- orthorhombic LiFeNbO$_{4}$ (No. 74): LDA formation enthalpy -2.31 eV atom⁻¹
- TiSiC2 (P63mc): HSEsol calculated band-gap energy 1.94 eV
- Mo2 Re1 S8 W1 (Cm, monoclinic), -3% [010] uniaxial strain: optB88-vdW average DOS within approximately ±0.4 eV of the Fermi level 0.215 states/eV per atom
- cubic Ba$_{4}$Se$_{3}$O (No. 221): PBEsol formation enthalpy -1.97 eV atom⁻¹
- PrFe2F8 (Fmm2): PBE+U volume per atom 13.5 Å³ per atom
- trigonal ZnSiPAs (No. 156): rSCAN (remark: doubtful: it includes the strain energy of another functional's geometry) formation enthalpy -0.24 eV atom⁻¹
- B1 HfN, pressure: 8 GPa: PBEsol (remark: without LO-TO splitting) highest optical phonon frequency at Γ 536 cm^-1
- rock-salt GeSe (Fm-3m), at 4.5 GPa: PBEsol volume per atom 20.2 Å³ per atom; vs experiment: GeSe (Pnma) at ambient pressure: volume 22.91 Å³/atom (diffraction)
- orthorhombic TaCrN$_{2}$ (No. 44): PBE volume per atom 9.7 Å³ per atom
- InAlO3 (R3): MACE-MPA-0 (machine-learned potential) volume per atom 11.2 Å³ per atom
- rhombohedral Ti$_{8}$O$_{13}$ (No. 148): MACE-MPA-0 (machine-learned potential) formation enthalpy -3.08 eV atom⁻¹
- hexagonal Y$_{2}$InGaO$_{6}$ (No. 187), +1% axial strain in the [11$\bar{2}$0] direction: PBEsol harmonic average of the effective mass of holes over crystal directions 1.131 m₀, elastic strain energy 0.613 meV/atom, uniaxial stress (+ tensile, − compressive) 1.496 GPa
- trigonal In$_{4}$Te$_{2}$SeS (No. 156): r2SCAN+D3(BJ) harmonic average of the effective mass of holes over crystal directions 0.169 m₀
- monoclinic Zr$_{4}$Hf$_{3}$N$_{7}$ (No. 12), biaxially strained by +3% in the (001) plane: r2SCAN length of lattice vector a 14.47 Å, lattice parameter b 3.313 Å, c-axis lattice parameter 7.788 Å, mass per unit volume 9.640 g/cm³, average nearest-neighbor distance 2.273 Å, shortest Hf nearest-neighbour distance 2.250 Å
- Ti$_{3}$S$_{5}$Se, 2D form, cell parameters taken from Hf$_{3}$S$_{5}$Se: PBEsol (remark: doubtful) CBM depth below vacuum 5.57 eV
- CdZnTe2 (R3m), -3.6% biaxial strain in the (0001) plane: bond-order (force field) elastic strain energy 17.46 meV/atom, direction-averaged in-plane stress σ$_{ip}$ (positive for tension) -2.780 GPa
- Laves phase KBi$_{2}$, +3.6% (001) biaxial strain, out-of-plane dimension fixed: rSCAN (remark: doubtful) average DOS within approximately ±0.2 eV of the Fermi level 0.613 states/eV per atom
- Ge$_{2}$SSe, 2D form: PBEsol length of lattice vector a 3.851 Å, lattice parameter b 4.037 Å, average nearest-neighbor distance 2.443 Å, thickness d from the bottommost to the topmost atom 2.492 Å
- Y2BiSbO7 (Imma): PBE (remark: doubtful) effective mass of electrons 0.69 m₀
- monoclinic SnSSe (No. 5), C2-ordered: HSE06 (remark: doubtful: it includes the strain energy of another functional's geometry) energy per atom referenced to the I212121 atomic arrangement 0.645 meV/atom
- cubic GeSi$_{7}$ (No. 215), -1% axial strain in the [111] direction: LDA calculated minimum direct band gap 0.227 eV
- monoclinic Zr$_{2}$CoCu (No. 6), -0.75% axial strain in the [001] direction: SevenNet-l3i5 (machine-learned potential) elastic strain energy 0.106 meV/atom, uniaxial stress (+ tensile, − compressive) -0.267 GPa
- trigonal InAs$_{2}$AlN$_{4}$ (No. 156): PET-OMAD-S (machine-learned potential) elastic tensor component C$_{11}$ 166.7 GPa, elastic tensor component C$_{12}$ 164.4 GPa, elastic tensor component C$_{13}$ 78.74 GPa, elastic tensor component C$_{33}$ 182.0 GPa, elastic tensor component C$_{44}$ 38.25 GPa
- X1-Lu$_{2}$SiO$_{5}$, biaxially strained by -2.25% in the (001) plane: PBE (remark: doubtful) elastic strain energy 12.17 meV/atom